Simulation summary

[PBEsol] monoclinic SiSeS [P2/m]: volume = 18.5 Å³/atom
[PBEsol] monoclinic MoPb3S6Se2 [C2/m]: volume = 25.5 Å³/atom
[optPBE-vdW] tetragonal Mn2Al [I4/mmm], biaxially strained by +0.5% in the (110) plane: volume = 11.7 Å³/atom
[PET-OMat-S (machine-learned potential)] trigonal Ni5Cu3In4 [P3m1]: volume = 14.3 Å³/atom
[PBEsol] stannite Cu2HgSnSe4 [I-42m]: volume = 24.3 Å³/atom; vs measured: volume 24.25 Å³/atom (diffraction)
[r2SCAN] Nb5Cr2 [R-3m]: volume = 16.1 Å³/atom
[r2SCAN] In2SbAs [P-6m2]: volume = 25.9 Å³/atom
[r2SCAN] Zr3Se [Cmcm], +4.5% uniaxial strain along [010]: volume = 21.2 Å³/atom
[LDA] tetragonal Ba2CuCl6 [I4/mmm]: volume = 22.6 Å³/atom
[HSE06+D3] trigonal ZrSnS2Se2 [P-3m1]: volume = 24.8 Å³/atom
[PET-MAD-S 1.6 (machine-learned potential)] In4SnC2Te [P-6m2]: volume = 20.1 Å³/atom
[PBEsol] rhombohedral BTl3Al3Sb7 [R3m]: volume = 30.6 Å³/atom
[PBEsol] Zr2N2Te [Immm], +1% biaxial strain in the (001) plane: volume = 19.5 Å³/atom
[PBEsol] rhombohedral In7NAs6 [R3m]: volume = 26.3 Å³/atom
[vdW-DF2] kesterite Cu2ZnSnSe4 [I-4]: volume = 26.4 Å³/atom; vs measured: Cu2ZnSnSe4 (I-42m): volume 22.93 Å³/atom (diffraction)
[HSE06+D3(BJ)] tetragonal Hf3Te2 [I4/mmm]: volume = 22.9 Å³/atom